Computed values

Crystal  Space group  Theory  Remark  Computed band gap [eV]  observed
Li2MnH4  Cmmm  r2SCANh  -  1.77  -
Ni3Sn4  C2/m  PBEsol  -  0.00  band gap = 0 eV (metallic, no gap)
CdBeSi₂N₄  I-4  HSE06  -  4.40  -
CeGa₂H₂  P-3m1  r²SCAN  -  0.00  -
Na₂CdCl₄  Pbam  HSE06  -  5.12  -
YSc₂N₃  P-3m1  HSE06  -  0.90  -
Mg₂CdTeSe₂  Cmc2₁  HSE06  -  2.77  -
NdRuBr  P-3m1  vdW-DF-cx  4f levels left out  0.00  -
α-As₄S₄  -  DD-r2SCANH with spin-orbit coupling  -  2.88  optical gap = 2.4 eV (realgar, photoconductivity)
cubic Rb₂Se  -  HSE06  -  2.67  -
CsBrO₄  I4₁/amd  HSE06  -  5.60  -
LiV(PO4)F  P-1  HSE06+D3  -  3.08  -
Sr(SCN)2  C2/c  HSE06  -  5.01  -
Sr2SnO4  Cmce  HSE06  -  4.61  optical gap = 4.6 eV (roughly, at an unstated temperature, by optical absorption)
orthorhombic Co₂Si  -  r²SCAN  -  0.00  band gap = 0 eV (metallic, no gap)
Ga₄SnO₇  Pmn2₁  HSE06  -  3.90  -
mcbirneyite (Cu₃V₂O₈)  -  r2SCAN+U  -  1.83  band gap = 2.18 eV (powder, diffuse reflectance)
Rb2LiVS4  Fddd  HSE06  -  2.58  -
Ruddlesden-Popper SrLa₂Al₂O₇  -  G0W0 with spin-orbit coupling  -  5.39  -
NaBeAsO4  I-4  HSE06  -  6.52  -
distorted-rutile NbO₂  I4₁/a  HSE06  -  1.50  band gap = 0.88 eV
Na4AgCl5  Immm  HSE06  -  4.28  -
CaTi₂Ir₂  I4/mmm  r²SCAN  -  0.00  -
Ba₆ZrO₈  Fm-3m  QSGW  -  5.85  -
MgCd₂ZnTe₄  I-4  DD-r2SCANH with spin-orbit coupling  -  2.26  -
BeGaPSe  R3m  HSE06  -  2.35  -
LuCuSb₂  P4/nmm  HSE06 with spin-orbit coupling  -  0.00  -
KScP₂O₇  P2₁/c  r²SCAN  -  5.61  -
ZrSn₂O₆  P-31m  HSE06  -  5.02  -
FePSe  P2₁/c  HSE06  -  2.08  -
Ra₈Bi₄O₁₇  Cm  HSE06  -  1.90  -
Cu₂Al₂Se₃S  C2  r²SCAN  -  1.67  -